{"formula": "MnCoFe6", "sg": "#25", "case": "at 16 GPa", "xc": "DFT (PBEsol)", "lattice constant a [Å]": 3.808, "lattice constant b [Å]": 4.808, "lattice constant c [Å]": 4.168, "density [g/cm³]": 9.769, "mean distance to the nearest neighbour [Å]": 2.353, "shortest distance from Mn to its first shell of neighbours [Å]": 2.360}
{"formula": "In5P2As3", "sg": "#44", "case": "+1% biaxial strain in the (010) plane", "xc": "PET-MAD-S 1.6 (machine-learned potential)", "volume [Å³/atom]": 27.6}
{"formula": "HfPtSi", "sg": "F-43m", "expt.": "HfPtSi (Pnma): volume = 15.91 Å³/atom (diffraction)", "xc": "r2SCAN meta-GGA", "volume [Å³/atom]": 18.7}
{"formula": "Sb2SeTe2", "sg": "R3m", "xc": "DFT-LDA", "remark": "doubtful: it includes the strain energy of another functional's geometry", "energy of formation [eV/atom]": -0.13}
{"formula": "NbNiSi", "sg": "#93", "xc": "SevenNet-0 (machine-learned potential)", "bulk modulus [GPa]": 190}
{"formula": "ScCu2InO4", "sg": "#12", "xc": "DFT (PBEsol)", "lattice constant a [Å]": 11.59, "lattice constant b [Å]": 3.256, "lattice constant c [Å]": 5.670, "density [g/cm³]": 5.521, "mean distance to the nearest neighbour [Å]": 1.901, "β of the conventional cell [°]": 99.56}
{"formula": "Li4Mg2SiSn", "sg": "Cmm2", "case": "+2% uniaxial strain along [001]", "xc": "DFT (PBEsol)", "lattice constant a [Å]": 9.139, "lattice constant b [Å]": 9.125, "lattice constant c [Å]": 6.687, "density [g/cm³]": 2.658, "mean distance to the nearest neighbour [Å]": 2.714, "shortest distance from Si to its first shell of neighbours [Å]": 2.771}
{"formula": "Fe3NiB2", "sg": "#42", "case": "+1.2% shear strain between [100] and [010]", "xc": "DFT (PBE)", "net moment [μB/atom]": 1.05}
{"formula": "TiRu2IrO8", "sg": "#10", "case": "+0.8% uniaxial strain along [100]", "xc": "DFT (PBE)", "volume [Å³/atom]": 10.8}
{"formula": "Al4TeSeS2", "sg": "#156", "xc": "PBE+D3(BJ)", "energy of formation [eV/atom]": -0.64}
{"formula": "Ag5As", "sg": "#155", "case": "+0.8% biaxial strain in the (0001) plane", "xc": "PET-OMAD-S (machine-learned potential)", "energy relative to the unstrained cell [meV/atom]": 0.613, "mean in-plane stress, positive in tension [GPa]": 0.777}
{"formula": "HfNbZrTiO8", "sg": "I-4", "xc": "DFT (PBE)", "volume [Å³/atom]": 11.1}